Simulation summary

## Nb$_3$Se$_5$Cl$_7$ (P2$_1$/m)
LAK results
calculated minimum direct energy gap: 1.57 eV
expt.: band gap = 1.49 eV (monoclinic, 300 K)

## stibnite Sb$_2$S$_3$ (Pnma)
r2SCAN+rVV10 results
remark: the highest of several in any direction
Γ-point LO phonon wavenumber: 345 cm-1

## Na2Mg(CO3)2 (R-3)
B3LYP results
heat of formation: -2.04 eV atom⁻¹

## D022 NbAl3 (I4/mmm)
MACE-MPA-0 (a learned potential that was trained on PBE), at its own relaxed structure and not DFT's results
heat of formation: -0.44 eV atom⁻¹

## orthorhombic LaInO3 (Pnma)
vdW-DF2 results
lattice constant a: 6.123 angstrom
unit cell dimension b: 8.481 angstrom
unit-cell edge length c: 5.875 angstrom
expt.: a = 5.94, b = 8.216, c = 5.723 Å (295 K, diffraction, on the paper's own axes)

## LiN$_3$ (C2/m)
SCAN results
bulk modulus B: 41 GPa
expt.: bulk modulus = 19.1 GPa (equation of state)

## orthorhombic BaBr2 (Pnma)
PET-OMATPES (a learned potential that was trained on r2SCAN), at its own relaxed structure and not DFT's results
cell volume per atom: 34.5 Å3/atom
expt.: volume = 33.90 Å³/atom (diffraction)

## rock-salt EuTe
DFT-PBEsol results
site-resolved spin magnetic moment of Eu: 6.78 μ_B
expt.: ordered moment = 6.94 μB (NaCl type, for Eu, extrapolated to 0 K)

## PbSiO$_3$ (P2/c)
LAK results
calculated band gap: 3.38 eV

## RTA (RbTiO$_5$As)
hybrid DFT (HSE06) results
electronic part of the relative permittivity (ε$_{el}$): 3.26

## PbAg$_7$P$_3$S$_{12}$ (P2$_1$/c)
OFR2 results
lattice constant a: 10.770 angstrom
unit cell dimension b: 9.769 angstrom
unit-cell edge length c: 21.160 angstrom
crystallographic angle β: 119.02 degrees

## zircon VDyO$_4$
rev-vdW-DF2 results
isotropic shear modulus: 51.6 GPa
isotropic Young's modulus: 138 GPa
isotropic Poisson ratio ν: 0.334
elastic stiffness c11: 254 GPa
elastic stiffness c12: 49.3 GPa
elastic stiffness c13: 85.4 GPa
expt.: C11 = 242 GPa (tetragonal I4_1/amd, 298 K, Brillouin scattering), C12 = 50 GPa (tetragonal I4_1/amd, 298 K, Brillouin scattering)

## hexagonal FeGe (P6/mmm)
vdW-DF-cx results
cell volume per atom: 13.9 Å3/atom
expt.: FeGe (P213): volume = 12.89 Å³/atom (diffraction)

## Ni$_3$P (I$\bar{4}$)
r2SCAN+D4 results
lattice constant a: 8.838 angstrom
unit-cell edge length c: 4.315 angstrom
expt.: a = 8.957 Å (Ni3P type, 298 K, powder XRD)

## β-BeI$_2$
DFT (LDA) results
calculated minimum direct energy gap: 3.59 eV

## lacunar spinel Nb$_4$GaS$_8$
vdW-DF2 results
site-resolved spin magnetic moment of Nb: 0.00 μ_B

## olivine-type Al$_2$BeO$_4$, based on the r2SCAN crystal structure
diffusion Monte Carlo results
cohesive energy: 6.37 eV atom⁻¹

## NiAs-type PtSn (P63/mmc)
BEEF-vdW, with its ensemble's spread results
heat of formation: -0.53 eV atom⁻¹
expt.: formation enthalpy = -117.2 kJ/mol, or -0.6071 eV/atom (298 K, direct calorimetry)

## Al2SiO4(OH)2 (Pnma)
vdW-DF2 results
cell volume per atom: 8.6 Å3/atom

## AuI (P42/ncm)
DFT-PBE results
heat of formation: -0.07 eV atom⁻¹
expt.: formation enthalpy = 0.2 kcal/mol (298 K)

## Co$_3$O$_4$ (Fd$\bar{3}$m)
B3LYP results
cell volume per atom: 9.6 Å3/atom
expt.: volume = 9.43 Å³/atom (296 K, diffraction)

## Mn3Al2Si3O12 (Ia-3d)
PBE0 results
isotropic shear modulus: 93.3 GPa
isotropic Young's modulus: 238 GPa
isotropic Poisson ratio ν: 0.276
elastic stiffness c11: 304 GPa
elastic stiffness c12: 113 GPa
elastic stiffness c13: 113 GPa
expt.: shear modulus = 96.3 GPa (spessartite, garnet, single crystal, 298 K, 95 mol% spessartite), Poisson's ratio = 0.274 (garnet, 298 K, Hill average from single-crystal constants, resonance), C11 = 309.5 GPa (spessartite, garnet, single crystal, 298 K, 95 mol% spessartite), C12 = 113.5 GPa (spessartite, garnet, single crystal, 298 K, 95 mol% spessartite)

## Ca(OH)2 (P-3m1)
optB88-vdW results
cell volume per atom: 10.7 Å3/atom
expt.: volume = 10.84 Å³/atom (83 K, diffraction)

## Nb$_3$LiO$_8$ (P2$_1$/c)
HSE06+D3 results
calculated minimum direct energy gap: 4.81 eV
expt.: band gap = 3.76 eV (powder, diffuse reflectance)